Computed values

Formula; Symmetry; System; Theory; Remark; Result; experiment
monoclinic Ti2IClBr4; Pm; -; r2SCAN+D3(BJ); -; energy of formation -1.6 eV per atom; -
Y2MnV3Al4C2; Fmmm; -; PBEsol; not the ground state; net moment 0.2 μB per atom; -
monoclinic SnPb3Ge8 (tin lead germanide); Cm; -; r²SCAN; -; "transverse speed of sound in a polycrystal 1.771 km/s; elastic Debye temperature 194.5 K"; -
orthorhombic ordered Al0.75Ga0.25N; Amm2; -; r²SCAN; -; volume 11 Å³ per atom; -
L10 CoPt; P4/mmm; -2% uniaxial strain along [001]; revTPSS; -; "density of states within about 0.2 eV of the Fermi level 0.963 states/eV per atom; mean Fermi velocity 4.111 10⁵ m/s; spin polarisation near the Fermi level -59.68 %; largest spin moment on one atom 1.905 μB; energy relative to the unstrained cell 3.759 meV/atom; uniaxial stress, positive in tension -4.546 GPa"; CoPt (P4/mmm): ordered moment 1.7 μB (for Co, on a powder)
monoclinic KLa2NbO6 (potassium lanthanum niobium oxide); C2/m; -; PBEsol; without LO-TO splitting; top optical phonon 784 cm⁻¹; -
tetragonal intermetallic Pt5Al; P4/mmm; -; HSE06; -; "elastic constant C33 313.3 GPa; elastic constant C44 71.89 GPa; Poisson's ratio (Hill average) 0.408; longitudinal speed of sound in a polycrystal 4.101 km/s; transverse speed of sound in a polycrystal 1.616 km/s; elastic Debye temperature 222.0 K"; -
MgScZnGa; Pmmm; -; HISS; without LO-TO splitting; top optical phonon 289 cm⁻¹; -
YbNi2Si2; I4/mmm; -; PBEsol; without LO-TO splitting; top optical phonon 394 cm⁻¹; -
monoclinic Ge; P2_1/m; -; r²SCAN; -; "density 5.108 g/cm³; mean distance to the nearest neighbour 2.438 Å; lattice constant a 6.409 Å; lattice constant b 4.021 Å; lattice constant c 9.487 Å; β of the conventional cell 105.0 °"; Ge (fcc, Fd-3m): density 5.32 g/cm³ (293 K)
tetragonal Mg2CdZnS4 (magnesium cadmium zinc sulfide); I-42m; -; PBEsol+D3(BJ)+U; -; mean electron mass 0.21 electron masses; -
Ba6ZrTe3Se5; Fmm2; -; r2SCAN+D3(BJ)-ATM; -; hole mass (harmonic mean over directions) 0.605 m_e; -
orthorhombic Ba4AsBr5; Immm; -; PET-OMat-S (machine-learned potential); -; bulk modulus 18 GPa; -
trigonal PdPtSb2 (palladium platinum antimonide); P-3m1; -; MACE-MPA-0 (machine-learned potential); -; highest zone-centre vibration of the computed cell 173.8 cm⁻¹; -
Sn2SiC; P3m1; -1% uniaxial strain along [0001]; PBEsol; -; lowest optical phonon at the zone centre (negative if imaginary) 50.25 cm⁻¹; -
La2Pd2O3N; Fmmm; on the lattice of La2Ni2O3N; r²SCAN; -; computed band gap 0.0 eV; -
HfTa2TiN2; Pm; -; PBEsol; -; bulk modulus 246 GPa; -
CrB-type YSi; -; -; r²SCAN; -; "lattice constant a 4.287 Å; lattice constant b 10.56 Å; lattice constant c 3.838 Å; density 4.471 g/cm³; mean distance to the nearest neighbour 2.728 Å"; a = 4.25 Å (on the paper's own axes), density 4.515 g/cm³ (X-ray)
CsInF3; Fm-3m; -; PBEsol; without LO-TO splitting; top optical phonon 451 cm⁻¹; -
monoclinic AlScInN3 (aluminum scandium indium nitride); P2/m; -; HSE06; -; mean distance from the Al site to its 6 nearest neighbours 2.151 Å; -
trigonal TiMoSi3C5; P3m1; -; PBEsol; -; density of states within about 0.2 eV of the Fermi level 0.331 states/eV per atom; -
rhombohedral intermetallic IrPt3Rh4; R-3m; under 3 GPa pressure; HSE06; -; lowest optical phonon at the zone centre (negative if imaginary) 110.5 cm⁻¹; -
monoclinic VBiO5 (vanadium bismuth oxide); C2/c; -0.75% (001) biaxial strain; r²SCAN; -; volume 16 Å³ per atom; -
tetragonal intermetallic Sc2NiAg; P4/mmm; -; HSE12s; -; "elastic constant C13 76.16 GPa; elastic constant C33 116.5 GPa; elastic constant C44 42.65 GPa; Poisson's ratio (Hill average) 0.323; longitudinal speed of sound in a polycrystal 4.936 km/s; transverse speed of sound in a polycrystal 2.521 km/s"; -